Simulation summary

Calculations on Hg2WTe2O8 (space group P-1, #2) with HSE yield a calculated minimum direct band gap of 3.98 eV and a theoretical density of 6.04 g/cc. With HSE06+D3, we obtain for Zr3Po3Cl14 (space group P2, #3) a calculated minimum direct band gap of 1.83 eV, a theoretical density of 4.08 g/cc and an energy above the lowest-energy combination of other phases of 48 meV/atom. Measurements on Bi2ZnO6 (P42/mnm) find a band gap of 1.7 eV (powder, optical band gap). Calculations on Bi2ZnO6 (space group P42/mnm) with HSE yield a calculated minimum direct band gap of 0.60 eV. With HSE, we obtain for antimony tribromide (SbBr3) (space group R3, #146) a calculated minimum direct band gap of 3.33 eV. Calculations on Tl2IBr (space group R-3m, #166) with r2SCAN+rVV10 yield a calculated minimum direct band gap of 2.27 eV. Calculations on Na4HgAs2 (space group R-3m, #166) with HSE yield a calculated minimum direct band gap of 1.40 eV. With HSE, we obtain for KTa4O8F5 (space group C222_1, #20) a calculated minimum direct band gap of 5.44 eV and a calculated electronic band gap Eg with SOC included of 5.39 eV. With HSE, we obtain for Cs4BaI6 (space group P4/mmm, #123) a calculated minimum direct band gap of 4.16 eV. Calculations on CsN3 (space group C2/m) with r²SCAN yield a calculated minimum direct band gap of 4.71 eV. Experimentally, ZnSiP2 (I-42d) has a smallest direct gap of 3.03 eV (80 K, thermoreflection). Calculations on chalcopyrite ZnSiP2 (space group I-42d) with HSE yield a calculated minimum direct band gap of 1.98 eV. With HSE, we obtain for In4GeSiS4 (space group P-3m1, #164) a calculated minimum direct band gap of 1.33 eV, a theoretical density of 4.13 g/cc and an energy above the lowest-energy combination of other phases of 10 meV/atom. With HSE, we obtain for Nb2O4IBr (space group Pm, #6) a calculated minimum direct band gap of 1.85 eV. With HSE, we obtain for Rb2TlCl3 (space group P-3m1, #164) a calculated minimum direct band gap of 5.09 eV. Experiment gives InI (Cmcm) a density of 5310 kg/m³. With HSE06+D3, we obtain for indium(I) iodide (InI) (space group P6_3/mmc, #194) a calculated minimum direct band gap of 1.24 eV, a theoretical density of 5.12 g/cc and an energy above the lowest-energy combination of other phases of 93 meV/atom. Experiment gives BiB3O6 (C2) a band gap of 4.55 eV (single crystal). With HSE, we obtain for BIBO (BiBO) a calculated minimum direct band gap of 5.85 eV and a calculated electronic band gap Eg with SOC included of 4.86 eV. In the lab, BaZrO3 (Pm-3m) shows a smallest direct gap of 5.3 eV (cubic perovskite, Gamma-Gamma) and a density of 6.23 g/cm³ (cubic perovskite, theoretical density). Calculations on cubic perovskite BZO with HSE yield a calculated minimum direct band gap of 4.98 eV and a theoretical density of 6.23 g/cc. With HSE, we obtain for AgAlI4 (space group I4_1/a, #88) a calculated minimum direct band gap of 3.79 eV. Calculations on CsSeO2F (space group Cm, #8) with HSE yield a calculated minimum direct band gap of 4.22 eV. With HSE, we obtain for BaAgHTe (space group P3m1, #156) a calculated minimum direct band gap of 2.60 eV, a theoretical density of 6.14 g/cc and an energy above the lowest-energy combination of other phases of 109 meV/atom. Calculations on NbSeCl (space group P-3m1, #164) with HSE yield a calculated minimum direct band gap of 1.67 eV. Calculations on Li4ICl3 (space group Pm-3m) with HSE yield a calculated minimum direct band gap of 6.58 eV and a calculated electronic band gap Eg with SOC included of 6.33 eV. Calculations on TlBCl4 (space group I4_1/a, #88) with HSE yield a calculated minimum direct band gap of 5.35 eV. With r2SCAN+rVV10, we obtain for Mg9Se8I2 (space group P-3m1) a calculated minimum direct band gap of 3.12 eV. Calculations on In4As2Se3 (space group Imm2, #44) with HSE yield a calculated minimum direct band gap of 0.92 eV. Calculations on scandium trifluoride (ScF3) (space group Pnma, #62) with HSE yield a calculated minimum direct band gap of 8.38 eV. With HSE, we obtain for strontium fluoride chloride (SrClF) (space group P-62m, #189) a calculated minimum direct band gap of 7.30 eV. Calculations on SrP (space group P-62m) with HSE yield a calculated minimum direct band gap of 1.86 eV. As measured, CaSiO3 (Pm-3m) has a density of 4.23 g/cm³ (perovskite, 298 K). With HSE, we obtain for cubic calcium metasilicate perovskite a calculated minimum direct band gap of 6.98 eV, a theoretical density of 4.25 g/cc and an energy above the lowest-energy combination of other phases of 226 meV/atom. In experiments on Ag3AsS3 (R3c), the smallest direct gap is 2.17 eV (optical absorption). With HSE, we obtain for Ag3AsS3 (space group R3c) a calculated minimum direct band gap of 2.47 eV. With r²SCAN, we obtain for CsPbF3 (space group R3c) a calculated minimum direct band gap of 4.10 eV. Calculations on TbCdBiTe (space group P3m1) with HSE (remark: 4f levels left out) yield a calculated minimum direct band gap of 1.15 eV. Experiment gives As2O3 (monoclinic, P21/c) a band gap of 4.0 eV. Calculations on diarsenic trioxide (As2O3) (space group Cc, #9) with HSE yield a calculated minimum direct band gap of 5.35 eV.